In3Ga4P3Sb4 (R3m), external pressure of 8 GPa by PBEsol => mean atomic volume 24.3 Å³ per atom
AgIn5 (Cmmm), -0.8% equibiaxial strain in (100) by r2SCAN => mean atomic volume 24.2 Å³ per atom
zinc-blende InN by vdW-DF-C09 => mean atomic volume 15.9 Å³ per atom; vs expt.: InN (P63mc): volume 15.39 Å³/atom (diffraction)
CaZnBiSb (I4/mmm), -1% equibiaxial strain in (100) by r2SCAN => mean atomic volume 26.6 Å³ per atom
Zr2Hf4TaMoGe4 (I4mm) by PBEsol => mean atomic volume 18.2 Å³ per atom
EuCo4P3 (P4/mmm) by optPBE-vdW => mean atomic volume 14.1 Å³ per atom
Nb6MoCo5 (Immm) by MACE-MPA-0 (machine-learned potential) => mean atomic volume 15.0 Å³ per atom
W3Au (Pm-3n), +1.6% uniaxial strain along [111] by HISS => mean atomic volume 15.8 Å³ per atom
Hf2CrMn (Fm-3m) by SCAN => mean atomic volume 16.3 Å³ per atom
Au3Cd (I4/mmm), -1% [110] uniaxial strain by PBEsol => mean atomic volume 17.5 Å³ per atom; vs expt.: unstrained Au3Cd (P4/mmm): volume 17.46 Å³/atom (diffraction)
RhCo3 (P-6m2) by PBEsol => mean atomic volume 11.5 Å³ per atom
Si20H46N2O2Zn2 (P-1) by r²SCAN+D3(BJ) => mean atomic volume 13.4 Å³ per atom
V6MnRu (P4/mmm) by r2SCAN => mean atomic volume 12.8 Å³ per atom
Ca2Sn4Se3S3 (P2/m) by PBEsol => mean atomic volume 25.1 Å³ per atom
VNi7Ge2 (I4/mmm), external pressure of 6 GPa by optB88-vdW => mean atomic volume 12.3 Å³ per atom
ordered TiSe1.5Te0.5 (P-6m2), +1.2% [0001] uniaxial strain by r²SCAN+D3(BJ) => mean atomic volume 23.5 Å³ per atom